{"compound": "Ba2LaTaO6", "space_group": "R-3", "method": "r2SCAN+rVV10", "calculated band gap [eV]": 4.2}
{"compound": "4H-SiC", "space_group": "P63mc", "system": "at 4 gigapascals", "method": "HSE06", "calculated band gap [eV]": 3.2, "observed": "SiC (4H, P63mc) at ambient pressure: band gap 3.2 eV (300 K)"}
{"compound": "PtCoSi2", "space_group": "Pmc21", "system": "-2.4% [100] uniaxial strain", "method": "PBE", "calculated band gap [eV]": 0.0}
{"compound": "tetragonal PbTiO3", "system": "+0.8% [001] uniaxial strain", "method": "PBE", "calculated band gap [eV]": 1.9}
{"compound": "CaRuO3", "space_group": "I4/mcm", "method": "AM05", "calculated band gap [eV]": 0.0, "observed": "CaRuO3 (Pnma): band gap 0 eV (a metal, no gap)"}
{"compound": "orthorhombic ZnGeN2", "system": "ε_biax = +3% in the (001) plane, all other strains zero", "method": "PBEsol", "calculated band gap [eV]": 1.5, "observed": "unstrained ZnGeN2 (Pna21): band gap 3.2 eV"}
{"compound": "ZrSSe", "space_group": "P3m1", "system": "+2.4% [11-20] uniaxial strain", "method": "HSE06", "calculated band gap [eV]": 1.1, "observed": "ZrSSe (P-3m1): band gap 1.46 eV (single crystal, n-type, approximate)"}
{"compound": "AgS", "space_group": "F-43m", "method": "PBEsol", "calculated band gap [eV]": 0.0}
{"compound": "YC2", "space_group": "P6/mmm", "system": "at the lattice parameters of YB2", "method": "LDA+SOC", "calculated band gap [eV]": 0.0, "observed": "unstrained YC2 (I4/mmm): band gap 0 eV (a metal, no gap)"}
{"compound": "Ge2As2STe4", "space_group": "Cm", "method": "PBE", "calculated band gap [eV]": 0.2}
{"compound": "ZB InP", "system": "uniaxial [110] strain of -3%, laterally clamped", "method": "PBE", "calculated band gap [eV]": 0.5, "observed": "unstrained InP (zincblende, F-43m): band gap 1.34 eV (300 K, direct)"}
{"compound": "Hf2SnSiO8", "space_group": "I-4m2", "system": "-1.2% [110] uniaxial strain", "method": "PBEsol", "calculated band gap [eV]": 3.3}
{"compound": "TiVGe2", "space_group": "Pmm2", "system": "[001]–[010] shear strain: +1.5%", "method": "revPBE", "calculated band gap [eV]": 0.0}
{"compound": "BaHfN2", "space_group": "R3m", "method": "PBEsol", "calculated band gap [eV]": 1.7, "observed": "BaHfN2 (P4/nmm): band gap 2.17 eV (polycrystal, optical absorption edge)"}
{"compound": "Sn4SSe3", "space_group": "Imma", "system": "at the lattice parameters of Pb4SSe3", "method": "PBEsol", "calculated band gap [eV]": 0.0, "observed": "unstrained Sn4SSe3 (alloy, Pnma): band gap 0.94 eV (300 K)"}
{"compound": "wurtzite GaN", "method": "GW (G0W0 from PBE)", "calculated band gap [eV]": 2.6, "observed": "band gap 3.4 eV (bulk)"}
{"compound": "Li3VO4", "space_group": "Pmn21", "system": "+1.6% uniaxial strain along [010], other dimensions held", "method": "r2SCANh", "calculated band gap [eV]": 5.1, "observed": "unstrained Li3VO4 (Pmn21): optical gap 3.87 eV (single crystal, UV-visible transmission edge)"}
{"compound": "CdHgBe2S4", "space_group": "P3m1", "method": "r2SCAN", "calculated band gap [eV]": 1.5}
{"compound": "Ge3N4", "space_group": "I-43d", "method": "PBEsol", "calculated band gap [eV]": 1.9}
{"compound": "Al2PAs", "space_group": "Pm", "system": "at the lattice parameters of Ga2PAs", "method": "PBE0", "calculated band gap [eV]": 2.6}
{"compound": "Ca2TiSnO6", "space_group": "Amm2", "method": "PBE", "calculated band gap [eV]": 2.6}
{"compound": "AuBr", "space_group": "P42/ncm", "method": "GW (G0W0 from PBE)", "calculated band gap [eV]": 2.5}
{"compound": "AlN", "space_group": "P63/mmc", "system": "at 3 GPa", "method": "GW (G0W0 from PBE)", "calculated band gap [eV]": 3.1, "observed": "AlN (phase not stated) at ambient pressure: band gap 6.2 eV (extrapolated to 0 K, Varshni fit)"}
{"compound": "BaSr2Ru3O9", "space_group": "P4/mmm", "system": "(100) in-plane biaxial strain of +0.8%", "method": "PBEsol", "calculated band gap [eV]": 0.0}
{"compound": "Sc2GaN3", "space_group": "P-3m1", "method": "SCAN", "calculated band gap [eV]": 1.2}
{"compound": "TiRuO4", "space_group": "Pmn21", "system": "uniaxial [001] strain of -2.25%, laterally clamped", "method": "PBE", "calculated band gap [eV]": 0.0}
{"compound": "Tl2HI", "space_group": "P4/mmm", "system": "at 1 gigapascals", "method": "PBE", "calculated band gap [eV]": 0.0}
{"compound": "bronze-phase TiO2", "system": "(001) in-plane biaxial strain of +2.4%", "method": "GFN1-xTB (tight binding)", "calculated band gap [eV]": 2.0, "observed": "TiO2 (TiO2 (B), C2/m): band gap 3.0 eV (n-type)"}
{"compound": "InGa3Al2N6", "space_group": "P3m1", "system": "(0001) in-plane biaxial strain of +2.25%", "method": "PBE0@PBE", "calculated band gap [eV]": 2.9}
{"compound": "Pt2Ge3", "space_group": "P-3m1", "system": "at the lattice parameters of Ni2Ge3", "method": "r2SCAN", "calculated band gap [eV]": 0.0}
{"compound": "CsHgF3", "space_group": "Pm-3m", "system": "at the lattice parameters of CsPbF3", "method": "HSE06@PBE", "calculated band gap [eV]": 2.5}
{"compound": "MgZn3O4", "space_group": "Cm", "system": "+1% [001] uniaxial strain", "method": "HSE06@PBE", "calculated band gap [eV]": 3.1, "observed": "MgZn3O4 (alloy, P63mc): band gap 3.83 eV (film, optical absorption)"}